Task: estimate the DFT-LDA result for BaMg2Sb2 (I4/mmm, no. 139) (compare: structure).
Answer: volume in the local-density approximation 28.76 A^3/atom and E_form calculated within the LDA -0.787 eV atom⁻¹
When BaMg2Sb2 (P-3m1) is measured, the volume is 31.92 Å³/atom (diffraction).

Q: What does r2SCAN meta-GGA give for Co2ZnGa4Ge (C2/m, no. 12)?
A: The volume is 15 A^3/atom.

Q: What does r2SCAN+rVV10 give for Na2Be2GeSe (Pmma, no. 51)?
A: The volume is 19 A^3/atom.

Q: What does r2SCAN+D4 give for NbBr3Cl (Cc, no. 9) (NM calculation)?
A: The ΔEf is -1.2 eV atom⁻¹.

Q: What does r2SCAN meta-GGA give for NaAl2OF5 (P4/mmm, no. 123)?
A: The bulk modulus B is 133 GPa.

Task: estimate the DFT (PBE) result for Al3BC3 (P63/mmc, no. 194).
Answer: modulus of rigidity (G) 56 GPa and Young's modulus E 150 GPa
Experimentally, Al3BC3 (phase not stated) has a shear modulus of 64 GPa (ceramic) and a Young's modulus of 163 GPa (ceramic).

Q: What does r2SCAN meta-GGA give for NaGd(CO3)2 (Pmc21, no. 26) (remark: the magnetic order is undecided)?
A: The net magnetic moment μ is 0.0 μB/atom.

Q: What does DFT (PBE) give for BaLu(BO3)(CO3) (P21/m, no. 11)?
A: The ΔEf is -2.6 eV atom⁻¹.